Computed values

Task: estimate the DFT (PBEsol) result for ThZn2 (space group P6/mmm).
Answer: E<sub>form</sub> -0.26 eV atom⁻¹

Task: estimate the DFT (PBEsol) result for hexagonal GaLiGe (space group #186) (-1% biaxial strain in the (0001) plane).
Answer: out-of-plane strain ε<sub>⊥</sub> for the (0001) orientation 0.400 %

Q: What does DFT (PBEsol) give for trigonal SiC<sub>2</sub> (space group #164)?
A: The volume is 9.1 Å^3/atom.

Task: estimate the DFT (r2SCAN) result for cubic AlF<sub>3</sub> (space group #221) (-0.75% biaxial strain in the (111) plane).
Answer: calculated band gap 8.62 eV
When unstrained AlF3 (R-3c) is measured, the band gap is 11.0 eV (approximate value).

Q: What does GW (G₀W₀@PBE) give for perovskite TaKO<sub>3</sub>?
A: The calculated direct band gap is 4.132 eV.
Experimentally, TaKO3 (Pm-3m) has a smallest direct gap of 4.15 eV (295 K, spectroscopic ellipsometry).

Task: estimate the DFT (PBE) result for hexagonal ZnSe (+0.8% uniaxial strain along [0001]).
Answer: avg. transverse strain ε<sub>T</sub> -0.177 %

Q: What does PBE+U give for Na7Cr5O12 (space group C2/m)?
A: The maximum atom-resolved spin moment is 2.980 μB.

Q: What does MACE-MPA-0 (machine-learned potential) give for rhombohedral Ga<sub>3</sub>In<sub>4</sub>P<sub>2</sub>As<sub>5</sub> (space group #160) (-1.2% biaxial strain in the (0001) plane)?
A: The volume is 26.0 Å^3/atom.

Task: estimate the DFT (PBEsol) result for A-type Y2O3 (space group P-3m1) (+2% biaxial strain in the (10-10) plane).
Answer: E<sub>strained</sub> − E<sub>unstrained</sub> 4.162 meV per atom and average in-plane stress (tensile positive) 2.589 GPa

Q: What does DFT (PBEsol) give for BC8 Ge?
A: The DOS near E<sub>F</sub> (about ±0.2 eV) is 0.241 states/eV per atom.

Q: What does SCAN give for cubic Fe<sub>4</sub>DyLu (space group #216) (+2.4% biaxial strain in the (001) plane, other dimensions held)?
A: The net magnetization is 0.47 μB per atom.

Q: What does DFT (PBE) give for FeNaRb<sub>2</sub>F<sub>6</sub> elpasolite?
A: The lowest zone-center optical phonon frequency (negative if imaginary) is 66.87 1/cm.